Calculated properties

trigonal Li13 Sn5 in P3̄m1, #164, at p = 9 GPa by r2SCAN → volume 15 Å³ per atom [experiment: Li13 Sn5 (P-3m1) at ambient pressure: volume = 18.20 Å³/atom (diffraction)]
monoclinic Al1 Au3 La1 Si1 in P2/m, #10 by PBEsol → volume 19 Å³ per atom
Na3Cu5O4 in Cm, -2.4% biaxial strain in the (001) plane by PET-OMat-S+D3(BJ) (machine-learned potential) → volume 13 Å³ per atom
orthorhombic Al1 As2 In2 Sb1 in Imm2, #44, -2% [001] uniaxial strain by LDA → volume 28 Å³ per atom
rhombohedral ordered Sr₀.₅Ca₀.₅O in R3̄m, #166, +1.2% [0001] uniaxial strain by r2SCAN → volume 16 Å³ per atom
orthorhombic Cu1 Pd2 in Cmcm, #63, at p = 8 GPa by PBE → volume 14 Å³ per atom
cubic antiperovskite Ca₃PbO by MACE-MPA-0 (machine-learned potential) → volume 24 Å³ per atom [experiment: volume = 22.77 Å³/atom (diffraction)]
rhombohedral C2 Ge2 Si3 Zr1 in R3m, #160, at p = 16 GPa by GFN1-xTB (tight binding) → volume 15 Å³ per atom
K2NiF4-type Pr₂NiO₄ by PBEsol → volume 12 Å³ per atom [experiment: Pr2NiO4 (Cmce): volume = 13.16 Å³/atom (diffraction)]
hexagonal Al3 C3 La1 in P6₃/mmc, #194, ε_biax = +1.2% in the (0001) plane by SevenNet-0 (machine-learned potential) → volume 14 Å³ per atom
monoclinic Cd1 Pb1 Sn1 Te3 in Cm, #8, +3% [100] uniaxial strain by PBE → volume 34 Å³ per atom
elemental silicon-III by PBE → volume 19 Å³ per atom [experiment: volume = 18.26 Å³/atom (diffraction)]